Calculated properties

Within PBEsol, SnPbGe3Si3 (space group Pm) (+1% biaxial strain in the (001) plane) is found to have an atomic volume of 25.1 Å³ per atom.
Within r²SCAN, Al3B2Ga2P7 (space group R3m) is found to have an atomic volume of 18.0 Å³ per atom.
Be2Bi3SbSi2 (space group C2) was studied in PBEsol, where its atomic volume equals 26.1 Å³ per atom.
Within r²SCAN+rVV10, Cu4PdSb (space group F-43m) is found to have an atomic volume of 13.7 Å³ per atom.
Within PET-OMat-S (machine-learned potential), AlGa3InP5 (space group Imm2) is found to have an atomic volume of 21.9 Å³ per atom.
HfMo2Nb (space group Fm-3m) was studied in LDA, where its atomic volume equals 16.5 Å³ per atom.
Within B3LYP+SOC, CoGeMnZr (space group F-43m) (+3% biaxial strain in the (001) plane) is found to have an atomic volume of 14.5 Å³ per atom.
Within LDA, zinc-blende MgSe (space group F-43m) is found to have an atomic volume of 25.3 Å³ per atom.
LaFeGe (space group I41md) was studied in r²SCAN+rVV10 (remark: not the ground state), where its atomic volume equals 22.5 Å³ per atom.
Within PBEsol, F4H2KRb (space group I422) (at 4 GPa) is found to have an atomic volume of 12.9 Å³ per atom.
Ca6S5Se (space group C2/m) (at 4 GPa) was studied in PET-OMAD-S (machine-learned potential), where its atomic volume equals 21.4 Å³ per atom.
BaPt (space group P63/mmc) was studied in HSE03, where its atomic volume equals 30.6 Å³ per atom. Measurements on it find a volume of 30.01 Å³/atom (293 K, diffraction).
Ge2Ru2Y (space group I4/mmm) was studied in MACE-MPA-0 (machine-learned potential), where its atomic volume equals 18.2 Å³ per atom. As measured, it has a volume of 17.56 Å³/atom (diffraction).
Within optB88-vdW, VRh3 (space group Pm-3m) (-1.2% uniaxial strain along [001]) is found to have an atomic volume of 13.6 Å³ per atom. In experiments on unstrained VRh3 (Pm-3m), the volume is 13.66 Å³/atom (diffraction).
AsB3N2 (space group I-4m2) (at 2.5 GPa) was studied in r²SCAN+rVV10, where its atomic volume equals 8.1 Å³ per atom.
Within PBEsol, cubic barium zirconate is found to have an atomic volume of 14.6 Å³ per atom. As measured, it has a volume of 14.73 Å³/atom (diffraction).
Within r²SCAN, GeSc3Se2 (space group Immm) is found to have an atomic volume of 20.7 Å³ per atom.
BaSrMg4 (space group F-43m) was studied in PBEsol, where its atomic volume equals 31.6 Å³ per atom.
Within r²SCAN+SOC, YRhAuCu (space group Pmmm) is found to have an atomic volume of 16.8 Å³ per atom.
Within MACE-MPA-0 (machine-learned potential), Cu3GaS4 (space group I-42m) is found to have an atomic volume of 18.6 Å³ per atom.
ordered MgSe0.5Te0.5 (space group P4/mmm) was studied in rMS-RPBEl, where its atomic volume equals 24.1 Å³ per atom.
Within r²SCAN, copper aluminum ditelluride (space group R3m) is found to have an atomic volume of 27.5 Å³ per atom.
AsNi5Si (space group P4/mmm) (-0.5% uniaxial strain along [001]) was studied in PBEsol, where its atomic volume equals 11.5 Å³ per atom.
Within PBEsol, Mg5O6Zn (space group P-6m2) (at 4 GPa) is found to have an atomic volume of 10.8 Å³ per atom.
ReMn2Ga (space group Fm-3m) was studied in r²SCAN+rVV10 (remark: doubtful: the cells may be in different spin or electronic states, so their differences needn't come from the stated change), where its atomic volume equals 12.1 Å³ per atom.
Ag3Pd (space group Pm-3m) was studied in rev-vdW-DF2, where its atomic volume equals 16.5 Å³ per atom.
Within PBEsol, Nb2ZrC3 (space group Immm) is found to have an atomic volume of 11.5 Å³ per atom.
Ga2HgS2Se2 (space group C2) was studied in r²SCAN, where its atomic volume equals 24.5 Å³ per atom.
BrH4ILiNaO2 (space group Pm) was studied in r²SCAN, where its atomic volume equals 15.8 Å³ per atom.
Ge2Se5Sn4Te (space group P3m1) (-1.5% biaxial strain in the (11-20) plane) was studied in optB88-vdW, where its atomic volume equals 26.9 Å³ per atom.
Within r²SCAN+SOC, BaSbAs (space group Amm2) (at 1.5 GPa) is found to have an atomic volume of 31.6 Å³ per atom.
In8PbSn (space group C2/m) was studied in PBEsol, where its atomic volume equals 26.2 Å³ per atom.